Simulation summary

[r2SCAN meta-GGA] orthorhombic In2Pt3Hf3Sb (space group #44): formation energy = -0.97 eV/atom
[r²SCAN+rVV10] trigonal InLi5Te3 (space group #164): magnetic moment = 0.00 μB/atom
[rev-vdW-DF2] rhombohedral Ga2S3 (space group #166): volume = 19.1 Å³/atom [expt.: Ga2S3 (Cc): volume = 21.34 Å³/atom (294 K, diffraction)]
[RPBE] KEuCo4P4 (space group Cmmm), (010) surface: adsorption energy of whole N2 in RPBE = -0.38 eV
[r²SCAN+rVV10, with faces that a learned potential relaxed and DFT didn't] orthorhombic GaCuTeSe (space group #24): formation energy of a 5 nm particle, from slabs that a learned potential relaxed and DFT didn't = -0.315 eV per atom
[r²SCAN+rVV10] NaGeB3 (space group Amm2): volume = 12.4 Å³/atom
[r2SCAN meta-GGA] triclinic Pt6IrTi6Ge2As5 (space group #1): formation energy = -0.91 eV/atom
[r2SCAN meta-GGA] triclinic PdRb2GeO4 (space group #2): magnetic moment = 0.00 μB/atom
[r2SCAN meta-GGA] tetragonal WTi3Si4As4 (space group #99): formation energy = -0.56 eV/atom
[r²SCAN+rVV10] Mg2CdTe3 (space group P42/mmc): volume = 42.1 Å³/atom
[r2SCAN meta-GGA] orthorhombic Al3Au2AgTi3 (space group #63): magnetic moment = 0.07 μB/atom
[r²SCAN+rVV10] cubic In4GeTe3Se (space group #205): density = 6.04 g/cm³, energy above competing phases = 24 meV/atom, cohesive energy = 3.18 eV/atom
[r2SCAN meta-GGA] tetragonal TiZr2Si (space group #86), (210) slab: work function = 3.76 eV
[r2SCAN meta-GGA] Gd2NH (space group R-3m): density = 8.84 g/cm³, energy above competing phases = 68 meV/atom, cohesive energy = 4.89 eV/atom, states at Fermi level = 0.52 per eV per atom
[r²SCAN+rVV10] triclinic Be8Zn2PoTe9 (space group #1): volume = 23.7 Å³/atom
[r2SCAN meta-GGA] tetragonal PtNi9 (space group #139): volume = 11.6 Å³/atom
[r2SCAN meta-GGA] triclinic WNb11Ga3MnO36 (space group #1): density = 5.36 g/cm³, energy above competing phases = 82 meV/atom, cohesive energy = 6.34 eV/atom
[the study of adsorption in HSE06+D4 (starting from r²SCAN's structures)] CuIn4Nb5O20 (space group P2/c), (010) surface: adsorption energy of H2O by HSE06+D4 = -1.12 eV
[r²SCAN+rVV10] Cd6(OH)S5Cl (space group P21/m), (001) surface: semilocal ionisation energy = 7.18 eV, semilocal electron affinity = 5.51 eV
[r2SCAN meta-GGA] C15 Ni2Sc: formation energy = -0.49 eV/atom [expt.: formation enthalpy = -129 kJ/mol (give or take 0.024, by direct synthesis calorimetry)]
[r²SCAN+rVV10] orthorhombic Cd2O2H2ClF (space group #26): shear modulus = 14 GPa, Young's modulus = 38 GPa
[HSE06 hybrid DFT] orthorhombic HoNaGe2Te4 (space group #55) (remark: 4f levels left out): calculated least direct gap = 1.17 eV, calculated band gap with spin-orbit coupling = 1.14 eV
[r2SCAN meta-GGA] UHf3C4 (space group Pm-3m), (100) surface (remark: on the UHfC2 side of (100), N next to U, H to C): energy of NH3's fragments side by side in r2SCAN = -0.60 eV
[r2SCAN meta-GGA] monoclinic HfLuSr2NaO6 (space group #9): density = 6.57 g/cm³, cohesive energy = 6.12 eV/atom